PtCuPTe2 (space group Cmc21, #36) by GGA-PBEsol -> Debye temperature from elastic wave velocities 230.4 K
Pb2HgSnTe4 (space group P2/m, #10) by GGA-PBEsol -> Debye temperature from elastic wave velocities 147.2 K
Cs2SrZn2S4 (space group C2/m, #12) by r²SCAN -> Debye temperature from elastic wave velocities 227.5 K
NiSi (space group P4/mmm, #123) by r²SCAN -> Debye temperature from elastic wave velocities 315.9 K [experiment: NiSi (Pnma): Debye temperature = 497 K (single crystal, calorimetric, T^3 term of the low-temperature specific heat)]
stannite-type Cu2CdSiTe4 by r²SCAN -> Debye temperature from elastic wave velocities 224.3 K
RbYbS2 (space group P63/mmc, #194) by GGA-PBEsol -> Debye temperature from elastic wave velocities 269.3 K
Rb2TlAuH6 (space group Fm-3m, #225) by GGA-PBEsol -> Debye temperature from elastic wave velocities 238.6 K
Ti2Au2AlTl (space group P-4m2, #115) by GGA-PBEsol -> Debye temperature from elastic wave velocities 265.5 K